DFT results

compound, symmetry, case, method, remark, result, observed
ordered In0.5Ga0.5P0.5As0.5, P1, "neutral Ga self-interstitial, calculated in a cell of 24 atoms", PBEsol, -, maximum host-atom displacement Δr_max 0.179 Å, -
Ag1 Te1 Tl1 (010), Pnma, thickness t = 4.8 Å, HSE06@PBE, -, E_vac − E_CBM 3.15 eV, -
ordered Ba0.5Sr0.5NbO3, P4/mmm, "neutral O vacancy (site 2 of 3), 30-atom cell, chemical potentials of the pure elements", PBEsol, -, formation enthalpy 6.12 eV, -
Se2 Zr1, P21/c, -, r²SCAN, -, calculated band-gap energy 0.49 eV, "Se2 Zr1 (1T, P-3m1): band gap = 1.2 eV"
TaNbSb2, Imm2, "(100) surface, 7.3 Å film", MACE-MPA-0 (machine-learned potential), -, surface formation energy 1.37 J/m^2, -
ordered Ba0.5Sr0.5Cd2P2, C2/m, "neutral Cu interstitial, 30-atom cell, chemical potentials of the pure elements", PBE+D3(BJ), doubtful: it includes the strain energy of another functional's geometry, formation enthalpy 1.71 eV, -
mackinawite (FeS), -, "two-dimensional crystal, 2-layer stack", PBE+rVV10L, doubtful, density of states within about 0.2 eV of the Fermi energy 0.529 states/eV per atom, -
Bi3As5, R3m, -, PBEsol, -, density 7.929 g cm⁻³; mean nearest-neighbour (NN) spacing 2.670 Å; lattice parameter a 8.201 Å; unit-cell parameter c 10.80 Å; average distance d_avg from Bi to the 6 nearest atoms 2.994 Å; average distance d_avg from As to the 6 nearest atoms 2.993 Å, -
C1 Hf2 N2 Zr1, Imm2, -, PBE, -, lattice parameter a 3.250 Å; b-axis lattice constant 4.586 Å; unit-cell parameter c 9.769 Å, -
Ag1 Cs5 S3, P-62m, -, PBE, -, mean atomic volume 42.9 Å³ per atom, -
Au1 K5 Sb2 (10-10), R-3m, thickness t = 6.9 Å, PET-OMat-S (machine-learned potential), -, surface formation energy 0.29 J/m^2, -
Al1 B1 Sb2 (11-20), R3m, thickness t = 6.1 Å, r²SCAN, -, surface formation energy 0.48 J/m^2, -
rock-salt LiCl, -, -, MACE-MPA-0+D3(BJ) (machine-learned potential), -, mean atomic volume 16.5 Å³ per atom, volume = 17.00 Å³/atom (diffraction)
Pt3 S2 Se6 Sn1, P3m1, "Cl replacing Se (site 6 of 6), 4.17% Cl-doped", PBE+D3(BJ), doubtful: it relaxed to a cell whose proportions differ from the given one's by over 8%, density of states within about 0.4 eV of the Fermi energy 0.223 states/eV per atom, -
ordered Ga0.75Al0.25As0.5Sb0.5 (11-20), P3m1, thickness t = 10.5 Å, PBE, -, mean nearest-neighbour (NN) spacing 2.520 Å; vertical distance between the film's topmost and bottommost nuclei 9.237 Å; minimum distance between any two atoms 2.437 Å, -
Ag1 Au3 Cs4 O4, Fmm2, "Co replacing Au (site 1 of 2), site fraction 1/9", PBEsol, -, substitutional energy 0.27 eV, -
ordered CdS0.5Te0.375Se0.125, P3m1, "P replacing S (site 2 of 2), 25% P-doped", r²SCANh, -, calculated largest energy gap near the Fermi level 0.888 eV; calculated energy gap between occupied and unoccupied states 0.000 eV, -
rhombohedral CrBr3, -, "two-dimensional crystal, 2-layer stack", LDA, -, E_vac − E_CBM 4.64 eV, -
InAlO3, R3c, -, PBEsol, -, elastic stiffness c33 255.5 GPa; elastic stiffness c44 93.89 GPa; ν (Hill average) 0.267; isotropic aggregate VP 7.210 km/s; isotropic aggregate VS 4.066 km/s; Debye temperature (elastic) 619.9 K, -
corundum-type Ga2O3 (0001), -, thickness t = 9.0 Å, PBEsol, -, E_vac − E_CBM 4.06 eV, Ga2O3 (C2/m): electron affinity = 4 eV
Pd, Fm-3m, "neutral Pd vacancy, 27-atom cell", PBEsol, -, average outward displacement of the defect's nearest neighbors -0.041 Å; maximum host-atom displacement Δr_max 0.041 Å, -
Ag1 Au3 Pd2, C2/m, -, r²SCAN, -, mean atomic volume 16.6 Å³ per atom, -
Al1 Ga1 In1 N3, P3m1, "neutral Ga vacancy, biaxially strained by -1.5% in the (0001) plane (ordered-cell indices), supercell of 24 atoms", PBEsol, "doubtful: the moment doesn't fit the electron count, so bands are partly filled on this k-mesh", M_tot per cell 2.623 Bohr magnetons; largest on-site spin moment 0.639 Bohr magnetons, -
Ge2 Si2 Ta1 W1, Amm2, -, PBEsol, -, formation energy -0.30 eV atom⁻¹, -
Bi2 Se1 Te2, P2/m, -, MACE-MPA-0+D3(BJ) (machine-learned potential), -, formation energy -0.30 eV atom⁻¹, Bi2 Se1 Te2 (R-3m): formation enthalpy = -112 kJ/mol
C1 Hf2 Mo2 N1 (100), Cmmm, thickness t = 13.9 Å, PBEsol, -, density of states within about 0.2 eV of the Fermi energy 0.706 states/eV per atom, -
Pb1 S1 Se1 Ta1, P31m, -, PET-OMat-S (machine-learned potential), -, Hill shear modulus 21.07 GPa; Hill-averaged Young's modulus 56.52 GPa; frequency of the highest optical mode at Γ in the computed cell 368.4 cm-1; formation energy referenced to the P-6m2 phases of TaPbSe2 and TaPbS2 -0.522 meV atom⁻¹, -
Pb1 Sn1 Te3, R3m, -, optB88-vdW, -, density of states within about 0.2 eV of the Fermi energy 0.513 states/eV per atom, -
C1 Nb2 S2, -, "P replacing S in a sheet, 7.14% P-doped", r²SCAN, doubtful, electron work function 5.78 eV, -
Bi1 I2 Sb1 Se2, Pmn21, "Te replacing Se (next to 1 Bi and 2 Sb), site fraction 1/8", PBE+D3(BJ), -, substitutional energy 0.36 eV, -
In1 P1 (110), -, thickness t = 12.6 Å, PBE, -, E_vac − E_CBM 4.19 eV, "electron affinity = 4.38 eV (single crystal, (110) face, photoelectric threshold minus gap)"
Mn1 Nb1, -, "(010)-oriented slab, approx. thickness: 11 Å, orientation: {110} (parent cubic basis), substitution: V for outermost Mn", PBE, -, electron work function 4.62 eV, -